| Formula | Symmetry | Case | Method | Volume [Å³/atom] | observed |
|---|---|---|---|---|---|
| Al2InP2As | I-4m2, tetragonal | - | PET-OMAD-S (machine-learned potential) | 22.8 | - |
| LiPdAl2 | Fm-3m | - | DFT (PBEsol) | 13.8 | volume 13.81 Å³/atom (diffraction) |
| potassium lanthanum sulfide | R-3m, rhombohedral | under 4.5 GPa pressure | PET-OMat-S (machine-learned potential) | 26.7 | KLaS2 (R-3m) at ambient pressure: volume 28.79 Å³/atom (300 K, diffraction) |
| beta-molybdenum diboride | - | - | DFT (PBEsol) | 9.0 | MoB2 (P6/mmm): volume 8.27 Å³/atom (diffraction) |
| AlBN2 | P-4m2, tetragonal | - | DFT (PBE) | 8.2 | - |
| fcc elemental lead | - | - | PET-OMAD-S (machine-learned potential) | 30.1 | volume 30.33 Å³/atom (diffraction) |
| HfSiC2 | P3m1, trigonal | +3% [1-100] uniaxial strain | PET-OMat-S (machine-learned potential) | 13.5 | - |
| TaHfCN | P4/mmm, tetragonal | - | PET-OMAD-S (machine-learned potential) | 11.2 | - |
| cubic strontium difluoride | - | biaxial ε∥ = -3.6%, (001) plane | PET-OMat-S (machine-learned potential) | 16.0 | unstrained SrF2 (Fm-3m): volume 15.54 Å³/atom (diffraction) |
| osmium diselenide | P4_2/mnm, tetragonal | - | PW91 | 20.9 | OsSe2 (Pa-3): volume 17.52 Å³/atom (diffraction) |
| ordered Ga0.5Al0.5P | P3m1, trigonal | under 2 GPa pressure | PET-OMAD-S+D3(BJ) (machine-learned potential) | 19.3 | - |
| L12 YPt3 | Pm-3m | - | PET-MAD-S 1.6 (machine-learned potential) | 17.3 | volume 16.93 Å³/atom (diffraction) |
| NaCl-type barium monotelluride | - | - | r2SCAN meta-GGA | 44.0 | volume 42.62 Å³/atom (diffraction) |
| ordered Ga0.5Al0.5N | R3m, rhombohedral | under 3 GPa pressure | PET-MAD-S 1.6 (machine-learned potential) | 10.7 | - |
| α-ditantalum carbide | - | +2% [0001] uniaxial strain | DFT (PBE) | 14.1 | unstrained Ta2C (P-3m1): volume 13.77 Å³/atom (293 K, diffraction) |
| ordered HgTe0.5S0.5 | P-4m2, tetragonal | - | DFT (PBEsol) | 29.9 | - |
| BeMg3 | P6_3/mmc, hexagonal | - | DFT (PBEsol) | 18.3 | - |
| Ti2CS MAX phase | - | biaxial ε∥ = -2%, (0001) plane | PET-OMat-S (machine-learned potential) | 12.2 | unstrained Ti2CS (P63/mmc): volume 12.49 Å³/atom (diffraction) |
| zinc-blende aluminum monophosphide | F-43m, cubic | - | DFT-LDA | 20.2 | - |
| cristobalite-like boron orthophosphate | - | under 1.5 GPa pressure | DFT (PBEsol) | 10.4 | BPO4 (I-4) at ambient pressure: volume 10.38 Å³/atom (diffraction) |
| L12 Ga3Sc | - | biaxial ε∥ = -2.25%, (111) plane | DFT (PBE) | 17.1 | unstrained Ga3Sc (Pm-3m): volume 17.17 Å³/atom (diffraction) |
| ordered Sr0.75Ca0.25 | Pm-3m, cubic | - | DFT (PBE) | 51.7 | - |
| Al3Pb | Pm-3m | - | PET-OMAD-S (machine-learned potential) | 20.4 | - |
| gallium monophosphide | - | - | r2SCAN meta-GGA | 20.3 | volume 20.24 Å³/atom (diffraction) |